1. Sr$_{2}$TiO$_{4}$ [Immm, #71], at a (100) biaxial strain of -0.75%: DFT (PBEsol) lattice constant a 3.842 Å, lattice constant b 3.888 Å, lattice constant c 12.40 Å
2. Ni$_{3}$Al$_{4}$ [C2/m, #12], (001)-oriented surface, 13.5 Å thick film: DFT (PBEsol) mean distance to the nearest neighbour 2.380 Å, distance between the film's outermost nuclei 11.96 Å, shortest distance between two atoms 2.334 Å
3. L12 TaCo$_{3}$, (111)-oriented surface, 6.2 Å thick film: DFT (PBE) density of states within about 0.2 eV of the Fermi level 1.754 states/eV per atom
4. NbSi$_{2}$, (0001)-oriented film, approximately 9 Å thick, with Mo on the outermost Nb sites: DFT (PBEsol) density of states within about 0.2 eV of the Fermi level 0.621 states/eV per atom
5. wurtzite AlP [P63mc], neutral P vacancy, 36-atom cell: DFT (PBEsol) (remark: doubtful) net spin moment of the cell 0.249 μB, largest spin moment on one atom 0.014 μB
6. YSc$_{3}$InN$_{5}$ [Cm, #8], neutral Li$_{i}$, 30-atom supercell, elemental reference states: RPBE (remark: doubtful: it includes the strain energy of another functional's geometry) defect formation energy 2.8 eV
7. HfTiH$_{4}$ [R-3m, #166]: DFT (PBE) volume 8 Å³ per atom
8. FeCoNi$_{2}$ [Pmm2, #25], (110)-oriented surface, 8.1 Å thick film: r2SCAN meta-GGA net moment 1.5 μB per atom
9. cubic SrSi$_{2}$: MACE-MPA-0+D3(BJ) (machine-learned potential) volume 22 Å³ per atom [experiment: volume = 23.04 Å³/atom (diffraction)]
10. ZrTiSi$_{2}$ [Pmc2$_{1}$, #26], (010)-oriented surface, 10.3 Å thick film: PW91 density of states within about 0.2 eV of the Fermi level 0.717 states/eV per atom
11. TiWO5 [Pmn21], (100) surface, 9.4 Å film: PET-MAD-S 1.6 (machine-learned potential) surface energy 0.8 J/m²
12. Ag$_{2}$P$_{2}$Te$_{3}$S$_{3}$ [Cm, #8]: PBE+D3(BJ) (remark: doubtful: it includes the strain energy of another functional's geometry) energy of mixing from AgPS3 and AgPTe3 in the C2/m structure 56.00 meV/atom
13. InGaAsSb [P3m1, #156], (11-20)-oriented surface, 4.3 Å thick film: DFT (PBEsol) (remark: doubtful: it includes the strain energy of another functional's geometry) surface energy 0.4 J/m²
14. VSiC$_{2}$ [P3m1, #156], (11-20)-oriented surface, 6.2 Å thick film: DFT (PBEsol) work function 4.4 eV
15. CoNiSi [F-43m, #216], (110)-oriented surface, 5.7 Å thick film: DFT (PBEsol) (remark: doubtful: it includes the strain energy of another functional's geometry) surface energy 2.2 J/m²
16. CaZn$_{5}$B$_{2}$N$_{6}$ [I4/mmm, #139]: DFT (PBE) volume 12 Å³ per atom
17. ZnSnN$_{2}$ [P3m1, #156], (11-20)-oriented surface, 6.8 Å thick film: DFT-LDA ionization potential 5.5 eV
18. Re$_{2}$C [P6$_{3}$/mmc, #194], (10-10)-oriented surface, 5.0 Å thick film: DFT (PBEsol) density of states within about 0.2 eV of the Fermi level 0.657 states/eV per atom
19. TaWMoP$_{3}$ [P3m1, #156]: SCAN density of states within about 0.4 eV of the Fermi level 0.383 states/eV per atom
20. NiBr$_{2}$, S$_{Br}$ in a sheet, site fraction 1/24: r2SCAN+rVV10 net spin moment of the cell 23 μB, largest spin moment on one atom 1.531 μB
21. Nb$_{4}$C$_{3}$ [R3m, #160], (11-20)-oriented surface, 7.8 Å thick film: DFT (PBEsol) density of states within about 0.2 eV of the Fermi level 0.722 states/eV per atom
22. MoSeTe [C2/m, #12]: PET-MAD-S 1.6+D3(BJ) (machine-learned potential) energy of formation -0.5 eV per atom
23. wurtzite InP, (10-10)-oriented surface, 10.8 Å thick film: vdW-DF-cx electron affinity 4.2 eV [experiment: InP (zincblende, F-43m): electron affinity = 4.35 eV (300 K)]
24. Si$_{2}$CGe [P3m1, #156], Bi$_{Ge}$, site fraction 1/9: PET-MAD-S 1.6 (machine-learned potential) substitution energy 2.9 eV